When NiTeO (P4/nmm) is calculated with AM05+U, the D(E) averaged from about 0.4 eV below to about 0.4 eV above EF is 0.612 states/eV per atom. When Ni2 V1 (No. 12) is calculated with SG4, the volume per atom is 11 Å³/atom. In the lab, Ni2 V1 (Immm) shows a volume of 11.57 Å³/atom (diffraction). We ran r2SCAN+D3(BJ) on carbon incorporated on the nitrogen sublattice (CN) (next to 4 Sc and 2 Y) in Al1 N8 Sc5 Y2 (No. 12) (sublattice concentration 1/16) and found that its total magnetic moment per cell is 1 μB and its largest atomic spin magnetic moment is 0.486 μB. When F1 K1 O4 Se1 (No. 2) is calculated with SevenNet-l3i5 (machine-learned potential), the VRH shear modulus G is 6.76 GPa, the VRH-averaged elastic modulus E is 17.55 GPa, the highest Γ-point phonon frequency of the simulation cell is 904.5 cm^-1, the Poisson's ratio (Voigt–Reuss–Hill average) is 0.298, the polycrystalline longitudinal sound velocity is 2.879 km s⁻¹ and the vt (polycrystal) is 1.545 km s⁻¹. When P substituting for C (site 1 of 2) in Zr8Al2C3N3 (P-3m1) (1 in 9) is calculated with r2SCAN+SOC, the D(E) averaged from about 0.4 eV below to about 0.4 eV above EF is 0.292 states/eV per atom. We ran PBEsol on tungsten incorporated on the tantalum sublattice (WTa) in As2 Nb5 P4 Ta1 (No. 1) (sublattice concentration 1/4) and found that its calculated HOMO-LUMO energy gap ΔEHL is 0.000 eV. When a neutral Ga vacancy (next to 2 Ga) in Sr3PdGa3 (P-1) (28-atom cell, from the pure elements) is calculated with HSE06 (remark: doubtful: it includes the strain energy of another functional's geometry), the ΔEf is 1.1 eV. We ran r2SCAN+rVV10 on F6 Mg1 Mn1 Rb2 (No. 225) and found that its largest atomic spin magnetic moment is 4.434 μB. We ran OFR2 on the (001) facet of Al1 In2 Sr2 (No. 12) (t_film = 10.5 Å) and found that its D(E) averaged from about 0.2 eV below to about 0.2 eV above EF is 0.547 states/eV per atom. We ran PBEsol on Al2 Ni1 Pt1 (No. 225) (remark: without LO-TO splitting) and found that its ω_max(Γ) is 320 cm^-1. When Ga6 Ge5 La3 Si1 (No. 146) is calculated with HSE06, the volume per atom is 23 Å³/atom. When the (010) facet of In1 Zr5 (No. 65) (t_film = 6.8 Å) is calculated with r²SCAN, the surface energy per unit area is 1.8 J m⁻². When a neutral magnesium-on-zinc antisite (MgZn) in a sheet of Bi1 Mg1 Zn1 (24-atom cell, μi = μi(pure element)) is calculated with LDA (remark: doubtful: it includes the strain energy of another functional's geometry), the ΔEf is -0.2 eV. We ran PBEsol on the (100) facet of Cd6 S5 Te1 (No. 5) (t_film = 18.9 Å) and found that its valence band maximum below the vacuum level is 5.7 eV. We ran r2SCAN+SOC on titanium incorporated on the hafnium sublattice (TiHf) (site 2 of 2) in C6 Hf3 Nb1 Ta2 (No. 164) (sublattice concentration 1/9) and found that its D(E) averaged from about 0.4 eV below to about 0.4 eV above EF is 0.268 states/eV per atom. We ran r²SCAN on iron incorporated on the titanium sublattice (FeTi) in tialite (Al2TiO5) (sublattice concentration 1/6) and found that its calculated largest energy gap near the Fermi level is 1.330 eV and its calculated HOMO-LUMO energy gap ΔEHL is 1.330 eV. We ran PET-OMat-S (machine-learned potential) on nickel incorporated on the aluminum sublattice (NiAl) in 211 MAX phase Nb2AlC (sublattice concentration 1/8) and found that its energy of substitution is 1.2 eV. We ran r²SCAN on iridium incorporated on the platinum sublattice (IrPt) (site 2 of 4) in Nb1 Pt9 Sc2 (No. 123) (sublattice concentration 1/18) and found that its a-axis lattice constant is 3.976 Å, its lattice constant c is 11.90 Å, its average bond length at the dopant site (12 nearest neighbors) is 2.790 Å and its relative variation of the volume per atom is -0.338 %. We ran MS-B86bl on chlorine incorporated on the oxygen sublattice (ClO) (site 1 of 4) in Bi2 Fe4 O9 (No. 55) (sublattice concentration 1/18) (remark: not the ground state) and found that its total magnetic moment per cell is 39 μB and its largest atomic spin magnetic moment is 4.136 μB. We ran HSE06 on a neutral Zr vacancy (5-fold site) in Zr2N2O (C2/m) (30-atom cell) (remark: doubtful) and found that its calculated largest energy gap near the Fermi level is 1.342 eV. We ran r2SCAN+D3(BJ) on tin incorporated on the aluminum sublattice (SnAl) in Al1 As3 In7 Sb5 (No. 156) (sublattice concentration 1/4) (remark: doubtful: it includes the strain energy of another functional's geometry) and found that its energy of substitution is 0.7 eV. We ran r²SCAN on the (010) surface of RbK2Cl3 (Immm) (6.4 Å film) and found that its valence band maximum below the vacuum level is 6.4 eV. We ran PBEsol on the (100) facet of Bi1 Cl6 Cu1 Tl1 (No. 5) (t_film = 3.5 Å) and found that its magnetic moment per atom is 0.1 μ_B/atom. We ran MS-B86bl on Ca1 Hg1 Sn1 (No. 186) and found that its D(E) averaged from about 0.2 eV below to about 0.2 eV above EF is 0.147 states/eV per atom. We ran PBEsol on LaY3Si4 (Amm2) and found that its K0 is 86 GPa. We ran HLE17 on the (010) facet of As1 In2 P1 (No. 26) (t_film = 7.3 Å) and found that its calculated electronic band gap is 1.3 eV. We ran r2SCAN+SOC on gold incorporated on the mercury sublattice (AuHg) in Hg3 Th1 (No. 194) (sublattice concentration 1/18) and found that its D(E) averaged from about 0.4 eV below to about 0.4 eV above EF is 0.573 states/eV per atom. We ran M06-HF on Cd6 Hg1 Mg1 S4 Se4 (No. 6) and found that its calculated electronic band gap is 6.4 eV. When barium incorporated on the sodium sublattice (BaNa) (12-fold site) in Ge3 Na2 P3 (No. 2) (sublattice concentration 1/8) is calculated with r²SCAN, the a-axis lattice constant is 3.641 Å, the lattice constant b is 8.993 Å, the lattice constant c is 11.58 Å, the average bond length at the dopant site (12 nearest neighbors) is 3.467 Å and the relative variation of the volume per atom is 2.481 %. When the (11-20) facet of Cd1 Cl6 In1 Ti1 (No. 149) (t_film = 6.6 Å) is calculated with PBEsol, the magnetic moment per atom is 0.1 μ_B/atom. When a sheet of S1 Se2 Te1 Zr2 (No. 8) (1 monolayer) is calculated with rev-vdW-DF2, the D(E) averaged from about 0.2 eV below to about 0.2 eV above EF is 0.118 states/eV per atom. When La1 Ru1 (No. 194) is calculated with LDA, the D(E) averaged from about 0.2 eV below to about 0.2 eV above EF is 0.535 states/eV per atom and the average Fermi velocity is 5.753 10⁵ m/s.